Volume: calculated and measured

LiPrGe2 (Pnma)
- calculated, r2SCAN: 21 Å³/atom
- measured: 20.54 Å³/atom (200 K, diffraction)

Eu8(CN)(CN2)3I9 (P3m1)
- calculated, r2SCAN+rVV10: 26.36 Å³/atom
- measured: 27.12 Å³/atom (293 K, diffraction)

C18H12N6O4Zn (C2)
- calculated, r2SCAN+rVV10: 10.23 Å³/atom
- measured: 10.78 Å³/atom (293 K, diffraction)

CeSn3 (Pm-3m)
- calculated, PBE: 26.27 Å³/atom
- calculated, PBE0: 26.68 Å³/atom
- calculated, LDA: 24.36 Å³/atom
- measured: 26.14 Å³/atom (diffraction)

tetragonal TaRu
- calculated, LDA: 15.14 Å³/atom
- calculated, PBE: 15.99 Å³/atom
- calculated, PBEsol: 15.49 Å³/atom
- measured: 15.79 Å³/atom (diffraction)
- measured: 15.37 Å³/atom (diffraction)

C6H7N5O4S (P-1)
- calculated, r2SCAN+rVV10: 9.77 Å³/atom
- measured: 10.37 Å³/atom (298 K, diffraction)

SmO (Fm-3m)
- calculated, SevenNet-l3i5 (machine-learned potential): 15.3 Å³/atom
- calculated, PET-OMat-S (machine-learned potential): 15.24 Å³/atom
- calculated, PBEsol: 15.1 Å³/atom
- measured: 15.52 Å³/atom (diffraction)

c-Hf3N4
- calculated, PBE: 10.91 Å³/atom
- calculated, HSE06: 10.72 Å³/atom
- calculated, PBE0: 10.72 Å³/atom
- measured: 10.75 Å³/atom (diffraction)

AgBiO3 (R-3)
- calculated, PBE: 15.35 Å³/atom
- calculated, r2SCAN: 14.72 Å³/atom
- calculated, HSE06: 15.06 Å³/atom
- measured: 14.81 Å³/atom (diffraction)

K2Cu(C2H3O2N3)2·4H2O (P21/c)
- calculated, r2SCAN: 9.94 Å³/atom
- calculated, r2SCAN+rVV10: 9.5 Å³/atom
- measured: 10.15 Å³/atom (diffraction)

MoAlB MAB phase
- calculated, r2SCAN: 11.55 Å³/atom
- calculated, HSE06: 11.44 Å³/atom
- calculated, PBEsol: 11.48 Å³/atom
- measured: 11.61 Å³/atom (diffraction)

MnSe2O5 (Pbcn)
- calculated, r2SCAN+U: 14.39 Å³/atom
- measured: 14.21 Å³/atom (diffraction)